- CuAcF6 (R-3m): HSE12 maximum spin magnetic moment on a single atom 1.263 Bohr magnetons
- Ca4SmB3O10 (Cm): r2SCAN maximum spin magnetic moment on a single atom 4.824 Bohr magnetons
- Ni5Pt6Mn(0 0 1) surface (P2/m), 12.9 Å thick layer: HISS maximum spin magnetic moment on a single atom 4.281 Bohr magnetons
- CuRuSr2O6(1 0 0) surface (I4/m), 5.2 Å thick layer: PBEsol maximum spin magnetic moment on a single atom 0.403 Bohr magnetons
- MoCs2OBr5(1 0 0) surface (I4mm), 3.7 Å thick layer: HISS maximum spin magnetic moment on a single atom 0.506 Bohr magnetons
- Mo2FeCsO8 (P-3): AM05 (remark: not the ground state) maximum spin magnetic moment on a single atom 3.982 Bohr magnetons
- PtCo4Mn3 (P-4m2), Pd(Co) (site 3 of 3), on 1 of 16 sublattice sites: PBEsol (remark: doubtful) maximum spin magnetic moment on a single atom 2.862 Bohr magnetons
- VGeO4 (I41md): PBEsol maximum spin magnetic moment on a single atom 0.782 Bohr magnetons
- FeNaFr2Cl6(1 1 0) surface (Fm-3m), 7.3 Å thick layer: r2SCAN+rVV10 (remark: doubtful: the result may have an error that comes from the set-up or the analysis) maximum spin magnetic moment on a single atom 4.019 Bohr magnetons
- Sn2VS4Se2 (C2/m), 2D form, number of layers: 1: HSE06+D3(BJ) maximum spin magnetic moment on a single atom 1.092 Bohr magnetons
- FeTeO3F (P21/c): HSE12s (remark: not the ground state) maximum spin magnetic moment on a single atom 4.285 Bohr magnetons
- Sn2PtFeNb2 (Fdd2), Tl(Sn), on 1 of 8 sublattice sites: PBEsol maximum spin magnetic moment on a single atom 0.361 Bohr magnetons
- TiTaO4 (P21/c), (010) surface, 9.4 Å film: HSE06 maximum spin magnetic moment on a single atom 0.725 Bohr magnetons
- Tl2TiFCl4 (P4/mmm): r2SCAN maximum spin magnetic moment on a single atom 0.740 Bohr magnetons
- MnTiO4 (I-4m2): AM05 maximum spin magnetic moment on a single atom 2.688 Bohr magnetons
- SrCuNiF6 (C2), (100) surface, 5.4 Å film: HISS maximum spin magnetic moment on a single atom 1.773 Bohr magnetons
- SnGa2MgN4 (I-42m), vanadium replacing tin, on 1 of 4 sublattice sites: r2SCAN maximum spin magnetic moment on a single atom 0.954 Bohr magnetons
- BiMnO4 (I41/amd): HLE16 maximum spin magnetic moment on a single atom 2.385 Bohr magnetons
- alpha-NiMoO4 (C2/m): vdW-DF-cx maximum spin magnetic moment on a single atom 1.523 Bohr magnetons; vs experiment: ordered moment = 1.62 μB (for Ni, 1.5 K, neutron powder diffraction)
- Cu3Ba2O4Br2 (Fmmm): HSE06 maximum spin magnetic moment on a single atom 0.762 Bohr magnetons
- Mn2TiS6, 2D form: LDA (remark: doubtful: the moment doesn't fit the electron count, so bands are partly filled on this k-mesh) maximum spin magnetic moment on a single atom 3.151 Bohr magnetons
- beta-Co2As2O7(1 1 0) surface (C2/m), 5.0 Å thick layer: HLE16 maximum spin magnetic moment on a single atom 2.593 Bohr magnetons
- CsKMoOF5 (Imm2): HSE06 maximum spin magnetic moment on a single atom 0.909 Bohr magnetons
- CuCsC2 (P42/mmc), Vac(C)^0, cell size N_atoms = 32: LDA (remark: doubtful: differences from other cells or methods may come from unequal k-meshes, smearings or other settings) maximum spin magnetic moment on a single atom 1.512 Bohr magnetons